Calculated properties

At the sX-LDA level, the (1 0 0) facet of Ag1 Cu1 S1 (Pnma) (thickness t = 15.9 Å) shows a calculated band gap of 0.86 eV. When bulk Ag1 Cu1 S1 (room-temperature orthorhombic (beta), Cmc21) is measured, the band gap is 0.9 eV (optical diffuse reflectance).

According to OFR2, a neutral P monovacancy (VP) in Ba1 Li1 P1 (P-6m2) (relative to the pure elements, supercell of 54 atoms) (remark: doubtful: it includes the strain energy of another functional's geometry) has a formation energy E_f of 3.71 eV.

According to DFT-r2SCAN, a neutral Ga monovacancy (VGa) in As2 Ga1 In2 P1 (P1) (36-atom supercell) has a calculated widest band gap in the vicinity of the Fermi level of 0.616 eV and a calculated electronic gap between occupied and empty levels of 0.000 eV.

According to BEEF-vdW, the (0 1 0) facet of Au3 Mg2 Y3 Zn1 (Amm2) (thickness t = 13.0 Å) (remark: doubtful: it includes the strain energy of another functional's geometry) has a surface energy σ of 1.27 J/m2.

According to DFT-PBEsol, a neutral Ge-on-Al antisite (GeAl) in Al2 Eu1 Ge2 (P-3m1) (30-atom supercell) has an average nearest-neighbor outward relaxation at the defect site of 0.003 angstrom and a maximum host-atom displacement of 0.109 angstrom.

At the DFT-PBEsol level, the (1 0 1) facet of Ag2 Sn1 Zn2 (P4/mbm) (thickness t = 10.7 Å) shows a work function φ of 4.26 eV.

At the PBEsol+DMFT level, CsCr5Se8 (C2/m) shows a maximum long-time d-shell magnetic moment in the paramagnetic phase of 3.212 μB and a largest instantaneous d-shell moment m_inst of 3.422 μB.

According to r²SCAN+D3(BJ), a neutral I-on-S antisite (IS) (site 1 of 2) in I2 S2 Zr1 (C2/m) (relative to the pure elements, supercell of 30 atoms) has a formation energy E_f of 0.88 eV.

According to r²SCAN+SOC, the (110) surface of LaCu2SnSb (P4/nmm) (4.4 Å film) has a calculated band gap of 0.00 eV.

According to HSEsol, Pd2Si (P-62m) has a calculated band gap of 0.00 eV. In the lab, it shows a band gap of 0 eV (a metal, no gap).

According to DFT-HSE06, Nb2 O5 (C2/m) (remark: doubtful: two programs disagree under PBEsol) has a cell length a of 8.446 angstrom, a cell length c of 5.716 angstrom and an average nearest-neighbor distance of 1.843 angstrom.

According to DFT-HSE06, B1 Cl1 O3 Sn2 (P321) has an orientationally averaged effective hole mass (harmonic average) of 0.972 mₑ.

At the DFT-PBEsol level, F substituting for O (site 3 of 4) in K2CdP2O7 (C2/c) (1 in 14) shows a substitutional energy of 1.59 eV.

According to DFT (LDA), Cd at the Zn position (CdZn) (site 5 of 5) in Mg3 S7 Se1 Zn5 (P3m1) (1-in-15 replacement) (remark: doubtful: it includes the strain energy of another functional's geometry) has a substitutional energy of 0.39 eV.

At the DFT-r2SCAN level, a neutral Ga-on-Au antisite (GaAu) in Au1 Ga1 Ti1 Zn1 (Pmmm) (32-atom supercell) shows an average nearest-neighbor outward relaxation at the defect site of -0.015 angstrom and a maximum host-atom displacement of 0.104 angstrom.

According to DFT-HSE06, Pb at the Al position (PbAl) (site 1 of 2) in Al2 In1 P3 (R3) (1-in-16 replacement) has a substitutional energy of 2.94 eV.